Simulation summary

[optB88-vdW] Al2ZnO4 spinel in Fd-3m: E_f = -2.91 eV/atom; vs measured: formation enthalpy -493.6 kcal/mol (gahnite, 298 K)
[r²SCAN] tetragonal Cr5B3 in I4/mcm: length of lattice vector c = 9.868 angstrom; vs measured: c = 10.115 Å (tetragonal)
[revTPSS] orthorhombic Ho2Ba3P4S16 in Pbcn: E_f = -1.25 eV/atom
[GGA-PBEsol] cubic CoS2 in Pa-3: E_f = -0.52 eV/atom; vs measured: formation enthalpy -153.1 kJ/mol (cubic, 298 K)
[QSGW with the vertex] β-SrCN2, at the r2SCAN geometry: calculated minimum direct band gap = 6.97 eV
[r²SCAN0] CoGa2O4 in Imma: calculated band gap = 3.98 eV; vs measured: CoGa2O4 (spinel, Fd-3m): optical gap 3.55 eV (single crystal, ellipsometry)
[r²SCAN] orthorhombic PdS2 in Pbca: E_f = -0.34 eV/atom; vs measured: formation enthalpy -81 kJ/mol (298 K, thermochemical tables)
[optB86b-vdW] wurtzite-derived Zn2PN3: E_f = -0.50 eV/atom
[revPBE] orthorhombic CrAg2O4 (remark: it relaxed far from the starting structure): length of lattice vector a = 14.790 angstrom, unit-cell parameter b = 7.130 angstrom, length of lattice vector c = 6.356 angstrom; vs measured: a = 10.065, b = 7.013, c = 5.538 Å (powder X-ray diffraction, on the paper's own axes)
[LAK] o-SiP: calculated minimum direct band gap = 1.90 eV; vs measured: band gap 1.71 eV
[PBE+D3] thenardite-type Cd2SiO4: atomic volume = 12.7 Å3/atom
[vdW-DF-cx] tetragonal HgCl in I4/mmm: calculated minimum direct band gap = 3.03 eV